Simulation summary

formula & space group & system & method & calculated E_gap [eV] & experiment \\
\hline
MoSeTe & P63mc & +1.5% biaxial strain in the (0001) plane, other dimensions held & rev-vdW-DF2 & 0.59 & - \\
Sr2InTaO6 & I4/m & - & HSE06@PBE & 6.06 & Sr2InTaO6 (P21/c): band gap 3.84 eV (powder, diffuse reflectance) \\
ordered In0.5Ga0.5As0.25Sb0.75 & Pmm2 & cell parameters taken from In2Al2AsSb3 & DFT-r2SCAN & 0.00 & - \\
NaSnP & P63mc & - & DFT-PBE & 0.59 & optical gap 0.95 eV (from a Tauc plot for an indirect gap, at an unstated temperature, by diffuse reflectance) \\
Ta2Si4C5 & R-3m & - & rev-vdW-DF2 & 0.00 & - \\
CoPd2Ni & Cm & - & revPBE & 0.00 & - \\
NiRu & P4/mmm & on the lattice of NiFe & AM05+SOC & 0.00 & - \\
Li2BiNbO6 & R-3 & - & PBE0 & 3.57 & - \\
Ga2AlN3 & P3m1 & P3m1 ordering, 33% unlike pairs & DFT (LDA) & 2.65 & Ga2AlN3 (alloy, P63mc): band gap 4.09 eV (film, photoluminescence peak) \\
TaP & P-6m2 & cell parameters taken from MoP & SCAN & 0.00 & unstrained TaP (I41md): band gap 0 eV (metallic, no gap) \\
Pb9Si & R3m & - & DFT-PBE & 0.00 & - \\
ordered In0.5Ga0.5Se & I222 & - & DFT-HSE06 & 0.47 & - \\
ordered Cd0.25Zn0.75O & Amm2 & - & GW (G0W0 from PBE) & 1.15 & Cd0.25Zn0.75O (alloy, P63mc): band gap 2.46 eV (film, near-band-edge luminescence) \\
Rb3Ag3Bi2 & P-6m2 & - & DFT-r2SCAN & 0.00 & - \\
InAlCO & P63mc & - & GW (G0W0 from PBE) & 1.07 & - \\
zinc-blende ZnS & F-43m & - & GW (G0W0 from PBE) & 3.10 & band gap 3.7 eV (zinc blende) \\